Simulation summary

PBEsol gives CoAuCu2Zn4 (space group Pmmm) a volume per atom of 12.9 A^3/atom.

PET-OMAD-S (machine-learned potential) predicts that Si2GeO6 (space group C222) (-2.4% isotropic strain within the (001) plane) has a volume per atom of 14.4 A^3/atom.

PBE gives Ga2AlP2As (space group P3m1) a volume per atom of 22.0 A^3/atom.

As measured, unstrained Ta4AlC3 (P63/mmc) has a volume of 12.64 Å³/atom (293 K, diffraction). r²SCAN gives Ta4AlC3 MAX phase (+2.4% isotropic strain within the (0001) plane) a volume per atom of 13.2 A^3/atom.

LDA predicts that CsHgSbSe3 (space group Cmc2_1) has a volume per atom of 29.7 A^3/atom.

When ZnSe (F-43m) is measured, the volume is 22.76 Å³/atom (diffraction). SevenNet-l3i5 (machine-learned potential) predicts that zinc-blende ZnSe (space group F-43m) has a volume per atom of 23.6 A^3/atom.

LDA gives ZnCdHg2S2Te2 (space group P3m1) (-2% isotropic strain within the (0001) plane) a volume per atom of 26.6 A^3/atom.

PBEsol gives B2NAs (space group Pm) a volume per atom of 10.1 A^3/atom.

Measurements on PbTe (Fm-3m) find a volume of 33.73 Å³/atom (diffraction). r²SCAN predicts that rock-salt PbTe has a volume per atom of 34.7 A^3/atom.

PBEsol predicts that Nb3WC2 (niobium tungsten carbide) (space group Cm) (uniaxial [001] strain of -1%) has a volume per atom of 13.3 A^3/atom.

PBEsol gives HgZn4S3Se2 (space group Cm) (-2% isotropic strain within the (0001) plane) a volume per atom of 21.0 A^3/atom.

Measurements on PtMn (P4/mmm) find a volume of 14.66 Å³/atom (diffraction). WC predicts that B2 PtMn (remark: not the ground state) has a volume per atom of 14.6 A^3/atom.

PBE predicts that Ti4InAlC2 (titanium indium aluminum carbide) (space group P-6m2) has a volume per atom of 14.6 A^3/atom.

PBE predicts that ZrPtSi2 (zirconium platinum silicide) (space group Pmn2_1) (+1.2% isotropic strain within the (010) plane) has a volume per atom of 16.1 A^3/atom.

PBEsol gives CoPt3GeSi3 (space group Pm) a volume per atom of 14.4 A^3/atom.

Measurements on unstrained Fe (Im-3m) find a volume of 11.64 Å³/atom (10 K, diffraction). EAM (force field) predicts that bcc Fe (-3% isotropic strain within the (001) plane) has a volume per atom of 11.5 A^3/atom.

Measurements on TiNi (P21/m) at ambient pressure find a volume of 13.73 Å³/atom (diffraction). PBE gives CsCl-type TiNi (under 7.5 GPa) a volume per atom of 13.1 A^3/atom.

When ZrS (P4/nmm) is measured, the volume is 19.88 Å³/atom (diffraction). r²SCAN predicts that rock-salt ZrS (space group Fm-3m) has a volume per atom of 17.8 A^3/atom.

PET-MAD-S 1.6 (machine-learned potential) gives Na3Li3CdBr8 (space group C2/m) (+0.75% biaxial strain in the (100) plane) a volume per atom of 25.4 A^3/atom.

PBEsol gives intermetallic AlW7 (space group P2/m) a volume per atom of 15.6 A^3/atom.

r2SCAN+rVV10 predicts that CdSnO2 (space group P-6m2) has a volume per atom of 16.8 A^3/atom.

EAM (force field) gives TaW6 (space group C2/m) a volume per atom of 16.1 A^3/atom.

PET-OMat-S+D3(BJ) (machine-learned potential) gives In3GaSe4 (indium gallium selenide) (space group P3m1) a volume per atom of 28.2 A^3/atom.

Experiment gives Ni3Sb (Pmmn) a volume of 13.02 Å³/atom (diffraction). PBEsol gives Ni3Sb (nickel antimonide) (space group P6_3/mmc) a volume per atom of 12.4 A^3/atom.